First-principles data

- GaTiO₃ (space group C2/m, #12): r²SCAN net spin moment 0.00 μB per atom
- Ti₆In₂Al₂N₃(0001) (space group R3̄m, #166): r²SCAN surface formation energy 0.44 J/m²
- K₄O(SO₄) (space group P2₁/m, #11): r²SCAN+rVV10 volume per atom 19.0 Å³ per atom
- PbGe51 (space group R3): r²SCANh ΔE_f 0.11 eV/atom
- MnUO₄ (space group Pbcn, #60): r²SCAN elongation of the Wulff shape 1.14, flatness of the Wulff construction 1.08, surface area fraction of the dominant form on the equilibrium crystal shape 55 %, surface energy weighted by Wulff facet area fractions 0.99 J/m², energy of formation for a particle 5 nanometres in size -2.824 eV/atom, Wulff shape sphericity Ψ 0.93
- Fe₂AlB₂ (space group Pbam, #55): r²SCAN modulus of rigidity (G) 163 GPa, E 399 GPa; vs measured: Fe2AlB2 (Cmmm): shear modulus 107.7 GPa (298 K, mechanical resonance), Young's modulus 264.5 GPa (298 K, mechanical resonance)
- Nb₃Cu₂Tl₂(001) (space group P4/nmm, #129): r²SCAN r2SCAN-calculated hydrogen adsorption energy ΔE_H 0.89 eV
- Y₇ThB₁₆ (space group P6/mmm, #191): r²SCAN ΔE_f -0.59 eV/atom